DFT results

Task: estimate the PET-OMat-S (machine-learned potential) result for Ir3Te4 in R-3m.
Answer: volume 23.9 Å³/atom

Task: estimate the r2SCAN meta-GGA result for CrMg3N4 in C2/m.
Answer: volume 11.6 Å³/atom

Q: What does DFT (PBEsol) give for SbGa3Se4Te2 in Cm?
A: The volume is 28.3 Å³/atom.

Q: What does PET-MAD-S 1.6 (machine-learned potential) give for Hf4Co2Cu in R-3m (+1.2% uniaxial strain along [0001])?
A: The volume is 17.4 Å³/atom.

Q: What does PET-OMat-S+D3(BJ) (machine-learned potential) give for hexagonal HgO (under biaxial strain of +1.5% in the (10-10) plane)?
A: The volume is 17.2 Å³/atom.
When unstrained HgO (Imm2) is measured, the volume is 16.13 Å³/atom (diffraction).

Task: estimate the PET-OMat-S (machine-learned potential) result for Hf2Ti3W2N7 in R3m.
Answer: volume 10.4 Å³/atom

Q: What does DFT (PBEsol) give for CuCo in P-3m1 (P = 15 GPa)?
A: The volume is 10.2 Å³/atom.

Q: What does SevenNet-l3i5 (machine-learned potential) give for InRe5 in Cmmm?
A: The volume is 16.0 Å³/atom.